r²SCAN+rVV10 gives ordered Ta0.5Nb0.5Ni2Al3 (I4/mmm, no. 139) a density of states within about 0.4 eV of the Fermi level of 0.403 states/eV per atom.
GW (G0W0 from HSE06) gives I3 Rb2 Tl1 (Immm, no. 71) (+0.75% (001) biaxial strain) a calculated smallest direct gap of 5.550 eV.
DFT (r2SCAN) gives pirquitasite (Ag2ZnSnS4) (I-4, no. 82) (remark: doubtful) a static dielectric constant of 10.
DFT-PBEsol gives α-alane (AlH3) a bulk modulus of 38 GPa. Experiment gives it a bulk modulus of 47.9 GPa (298 K, DAC XRD compression).
DFT-PBEsol gives Ba2CN2BrI (Cm) a lowest optical phonon at the zone centre (negative if imaginary) of 48.14 cm⁻¹, a mean electronic relative permittivity of 3.659 and a long-wavelength refractive index (mean over directions) of 1.913.
DFT-PBEsol predicts that Nb1 O10 P2 Sb1 (P4mm, no. 99) (remark: without LO-TO splitting) has a highest zone-center phonon frequency of 1148 cm⁻¹.
PET-OMat-S (machine-learned potential) gives Be1 S4 Zn3 (P-43m, no. 215) a formation energy of -0.9 eV per atom.
MS0 gives F6 Pd1 Sn1 (R-3m, no. 166) a volume of 13 Å³ per atom.
r²SCAN+D3(BJ) gives BaInAl2Ge (Imm2) a calculated band gap of 0.0 eV.
DFT (r2SCAN) gives Al1 Na1 Se2 (C2, no. 5) (uniaxially strained by +2.4% along [010]) a longest distance from Al to its first shell of neighbours of 2.403 Å and a mean transverse strain of -0.318 %.
hybrid DFT (HSE06) gives BaCaMg (I4mm) (remark: without LO-TO splitting) a highest zone-center phonon frequency of 175 cm⁻¹.
DFT (r2SCAN) predicts that In1 Ni4 Sb1 (C2/m, no. 12) has a lowest optical phonon at the zone centre (negative if imaginary) of -65.23 cm⁻¹.
r²SCAN+D3(BJ) predicts that Br2 Cl1 In1 (Cm, no. 8) has a volume of 30 Å³ per atom.
mBEEF gives Cd4S3Se (I4/mmm) a formation energy of -0.6 eV per atom.
DFT (LDA) gives B3 ZnO (uniaxially strained by -1.6% along [110]) a volume of 11 Å³ per atom. In experiments on unstrained ZnO (P63mc), the volume is 11.90 Å³/atom (293 K, diffraction).
rSCAN gives MgBeSi2As4 (I-4) a mean electron effective mass of 0.38 electron masses.